First-principles data

compound  symmetry  case  functional  remark  calculated electronic band gap [eV]  experiment
ZnCo$_2$Fe (110) surface  P4/mmm, tetragonal  slab thickness = 4.0 Å  PBE  -  0.0  -
Nb$_3$TaP$_3$N  Pm, monoclinic  -  HSEsol  -  0.0  -
3R-gallium selenide  -  ultrathin sheet, N = 3 layers  HSE06@PBE  -  1.9  GaSe (R3m): band gap 2.3 eV (film, doped, 3 layers, 77 K, Scanning tunnelling spectroscopy)
TaNbN2  P-6m2  (11-20) surface, 4.5 Å film  PBEsol  -  0.0  -
Zn$_2$CdMgGe$_2$O$_8$  Imm2, orthorhombic  -  HSE06  -  3.1  -
hcp Re  P63/mmc  (11-20) surface, 6.9 Å film  PBEsol  -  0.0  bulk Re (P63/mmc): band gap 0 eV (a metal, no gap)
gamma-germanium nitride  Fd-3m, cubic  -  PBEsol  -  2.1  -
ZrCo6Ge6  P6/mmm  -  LDA  -  0.0  -
SnGeSe$_4$  C2/m, monoclinic  -  PBE+D3  doubtful: the gap is so narrow that the bands may be crossed or inverted  0.0  -
Cd$_2$SeTe  P3m1, trigonal  -  PBE  -  0.2  -
tantalum nitride (10-10) surface  P6$_3$/mmc, hexagonal  slab thickness = 7.6 Å  r²SCAN  -  0.0  bulk TaN (ε, hexagonal, P-62m): band gap 0 eV (a metal, no gap)
InSb$_3$Te$_6$  Cm, monoclinic  ultrathin sheet, N = 2 layers  r2SCAN+D3(BJ)  -  0.3  -
Ag$_6$AsPS$_8$  Pm, monoclinic  -  HSE06@PBE  -  1.7  -
chalcopyrite copper aluminum diselenide (110) surface  -  slab thickness = 5.9 Å  PBEsol  -  0.6  bulk CuAlSe2 (chalcopyrite, I-42d): band gap 2.7 eV (direct)
Ga$_2$TeSe  P3m1, trigonal  ultrathin sheet, 1 monolayer  r²SCAN  -  1.7  GaTe0.5Se0.5 (alloy, monoclinic, C2/m): band gap 1.8 eV (nanostructure, photoluminescence)
CsCdI3  Pm-3m  -  PBEsol  -  0.0  -
GaInS$_2$  P3m1, trigonal  -  HSE06@PBE  -  1.7  -
t-zirconium dioxide  -  -  HSEsol  -  5.7  band gap 5.8 eV (tetragonal)
Al$_2$ScInN$_4$  Pm, monoclinic  -  LDA  -  2.4  -
SnSi$_3$  Pmma, orthorhombic  -  r²SCAN  -  0.0  -
InGaZnO4  R3m  (11-20) surface, 8.2 Å film  LDA  -  1.5  bulk InGaZnO4 (phase not stated): band gap 3.4 eV
TiAl  P-3m1  -  r²SCAN  -  0.0  TiAl (P4/mmm): band gap 0 eV (metallic, no gap)
zinc blende tin carbide  -  -  HSE06@PBE  -  1.5  -
Hf3ZrO8  I-42m  -  PBE  -  4.4  -